First-principles data

crystal; space group; case; functional; remark; highest-frequency Γ mode without LO–TO splitting [1/cm]; experimental value
Ga7PSb6; I-4m2; -; MACE-MPA-0 (machine-learned potential); without LO-TO splitting; 300; -
Al3P2As; Imm2; -; PET-OMat-S (machine-learned potential); without LO-TO splitting; 424; -
antifluorite Li2Te; -; -1% biaxial strain in the (001) plane; PBEsol+D3(BJ); without LO-TO splitting; 344; -
Ti5Pd; Cmmm; +1% uniaxial strain along [100]; DFT (PBEsol); without LO-TO splitting; 273; -
SrC2; C2/m; -; DFT (r2SCAN); without LO-TO splitting; 1920; SrC2 (I4/mmm): highest zone-centre phonon = 1847 cm⁻¹ (powder, Raman)
In2Al2P3Sb; R3m; +1% biaxial strain in the (11-20) plane; DFT (r2SCAN); without LO-TO splitting; 428; -
HgP2; Pna21; +1.5% uniaxial strain along [001]; DFT (PBEsol); without LO-TO splitting; 454; -
Cd2HgZnTe4; P3m1; -; Stillinger-Weber (force field); without LO-TO splitting; 261; -
SrAg2O2; I41/amd; -; r2SCAN+D4; without LO-TO splitting; 543; -
CaLaPdCu; Amm2; -; MACE-MPA-0 (machine-learned potential); without LO-TO splitting; 155; -
TaW2S4; C2/m; on the lattice of VW2S4; PET-OMat-S (machine-learned potential); without LO-TO splitting; 408; -
Ti4TaV3Mn2; Amm2; +2% uniaxial strain along [100]; PET-OMAD-S (machine-learned potential); without LO-TO splitting; 297; -